V₂Nb₂Ge₃ (R-3m, #166), in the Ti₂Nb₂Ge₃ lattice by DFT-r2SCAN → magnetic moment per atom 0.5 Bohr magnetons per atom
Sc₅Ag₄Cd (P4/mmm, #123) by DFT-HSE06 → ΔE_f -0.3 eV/atom
ZrRuSi (P-62m, #189), uniaxial strain ∥ [11-20]: +3% by DFT-PBEsol (remark: doubtful: the k-mesh, or the interpolation on it, may be too coarse) → reflectance at 589 nm 54.64 %, refractive index n (λ = 589 nm) 4.158, Im(ñ) at 589 nm 3.172
Pb₇Sn₂ (P-31m, #162) by MACE-MPA-0 (machine-learned potential) → lowest q = 0 optical phonon frequency ν_opt (minus sign if imaginary) 25.36 cm^-1
Ni₇Ge₂Si₂ (P3m1, #156) by DFT (LDA) → DOS near E_F (about ±0.4 eV) 0.520 states/eV per atom
HgAl₂Te₄ (P-42m, #111) by DFT-HSE06 → ΔE_f -0.5 eV/atom
CaAuAg₃ (I4mm, #107) by DFT-r2SCAN → DOS near E_F (about ±0.2 eV) 0.376 states/eV per atom
CaCu₃PdZn₂ (Fmm2, #42), +0.8% equibiaxial strain in (001) by SevenNet-0 (machine-learned potential) → mean atomic volume 16 Å3/atom
TiTa₄Mo (F-43m, #216) by vdW-DF2 → mean atomic volume 20 Å3/atom
BAl₆As₆Sb (R3m, #160) by MACE-MPA-0 (machine-learned potential) → bulk modulus B_0 77 GPa
TiPt₃Se₆Te₂ (P3m1, #156) by PBEsol+DMFT → computed band gap 0.0 eV
Pb₂CdSnTe₄ (P4/mmm, #123), P4mm atomic arrangement with 57% mixed pairs by DFT-PBEsol → computed band gap 0.0 eV
CsCuBr₃ (I4/mmm, #139), +2.4% axial strain along [001] at fixed cross-section by DFT-HSE06 → computed minimum direct energy gap 0.766 eV, E_strain 1.239 meV atom⁻¹, tension-positive uniaxial stress 0.432 GPa
In₄AlN₃P₂ (Cm, #8) by r²SCAN+SOC → DOS near E_F (about ±0.2 eV) 0.037 states/eV per atom
KTlCl2 (R-3m) by SevenNet-0 (machine-learned potential) → mean atomic volume 34 Å3/atom
C₇H₈N₄Te (P2₁, #4), -3% equibiaxial strain in (010) by r²SCAN+D3(BJ) (remark: doubtful) → directionally averaged hole effective mass (harmonic mean) 2.891 m0
alpha-V2O5 (Pmmn), +2.25% shear strain between [010] and [001] by DFT-PBEsol → computed band gap 1.7 eV; vs expt.: unstrained V2O5 (Pmmn): band gap 2.3 eV
C₁₄H₁₄Cl₂N₂O₄Pt (C2/c, #15) by PET-OMat-S+D3(BJ) (machine-learned potential) → mean atomic volume 11 Å3/atom; vs expt.: volume 10.99 Å³/atom (150 K, diffraction)
YAsTe (Pnma, #62) by optB88-vdW → computed band gap 0.0 eV
Au₃Ni₄ (C2/m, #12), spin polarisation off by DFT-r2SCAN → mean atomic volume 13 Å3/atom
C14H24CoN2O15P4 (C2/c) by rVV10 → ΔE_f -0.8 eV/atom
HfGe₂Si₃N₈ (Cc, #9) by PET-MAD-S 1.6 (machine-learned potential) → Voigt–Reuss–Hill shear modulus 94.22 GPa, VRH Young's modulus 242.2 GPa, ν (Hill average) 0.285, polycrystalline longitudinal sound velocity 7.817 km s⁻¹, v_t (polycrystal) 4.285 km s⁻¹, Θ_D (elastic) 620.9 K
Ca₂TeF₂ (P-3m1, #164), -1.5% equibiaxial strain in (11-20) by r²SCAN+SOC → computed band gap 1.7 eV
Zr3Pt2NiGe3 (P3m1), on the lattice of Ti3Pt2NiGe3 by HSEsol+SOC → computed minimum direct energy gap 1.843 eV, directionally averaged hole effective mass (harmonic mean) 0.529 m0